Computed values

Q: What does optB86b-vdW give for Ca2CuO4 (I4/mmm)?
A: The volume is 11.7 Å³/atom.

Task: estimate the HSE06 result for TlCu2InCl6 (R-3) (at 4 GPa).
Answer: volume 24.1 Å³/atom

Task: estimate the r2SCAN result for LaY3Pd4O10 (Pm).
Answer: volume 12.9 Å³/atom

Q: What does PBEsol give for Sc2AlN3 (#139)?
A: The volume is 10.3 Å³/atom.

Q: What does r2SCAN give for B2NP (#115)?
A: The volume is 8.7 Å³/atom.

Task: estimate the r2SCAN result for YLaCu (Cmcm).
Answer: volume 27.8 Å³/atom

Q: What does SG4 give for HfW2C2 (#12)?
A: The volume is 12.1 Å³/atom.

Q: What does PET-MAD-S 1.6 (machine-learned potential) give for Ag3HF2 (#164)?
A: The volume is 12.8 Å³/atom.

Task: estimate the rev-vdW-DF2 result for As2SSe2 (#166).
Answer: volume 22.3 Å³/atom

Task: estimate the PBEsol result for Cu2MnZrTe4 (Fmm2).
Answer: volume 28.1 Å³/atom

Q: What does MEAM (force field) give for B2 NiAl (Pm-3m)?
A: The volume is 11.9 Å³/atom.
Experimentally, it has a volume of 11.96 Å³/atom (diffraction).

Q: What does PET-OMAD-S (machine-learned potential) give for YLuNbAsO8 (#119)?
A: The volume is 13.7 Å³/atom.

Q: What does AM05 give for Pb2GeSn (P3m1) (-2.4% biaxial strain in the (0001) plane)?
A: The volume is 34.0 Å³/atom.

Task: estimate the PET-OMAD-S+D3(BJ) (machine-learned potential) result for NaAuSe (#216).
Answer: volume 20.4 Å³/atom

Q: What does GFN1-xTB (tight binding) give for Ga4P3Bi (#215)?
A: The volume is 25.8 Å³/atom.

Task: estimate the rigid-ion Morse (force field) result for SrTiSi2O7 (#63) (under uniaxial strain of +0.75% in the [001] direction).
Answer: volume 12.4 Å³/atom

Q: What does MACE-MPA-0 (machine-learned potential) give for NbOs3 (#221)?
A: The volume is 15.4 Å³/atom.

Q: What does r2SCAN+D3(BJ)-ATM give for ScTiB4 (#191) ((2,2) superlattice)?
A: The volume is 9.2 Å³/atom.

Task: estimate the PET-OMat-S (machine-learned potential) result for TaNi5 (#65).
Answer: volume 11.8 Å³/atom

Q: What does r2SCAN give for CaLaNi2Si4 (Amm2) (at 2 GPa)?
A: The volume is 17.1 Å³/atom.

Q: What does r2SCAN+rVV10 give for Al2PSbO8 (#65)?
A: The volume is 9.0 Å³/atom.

Task: estimate the r2SCAN result for Pd3Cu5 (#65).
Answer: volume 12.9 Å³/atom

Q: What does MACE-MPA-0 (machine-learned potential) give for Ta2Mn (#140)?
A: The volume is 16.0 Å³/atom.

Q: What does PBEsol give for Al2Se2Te (#109) (under uniaxial strain of -3% in the [100] direction)?
A: The volume is 27.4 Å³/atom.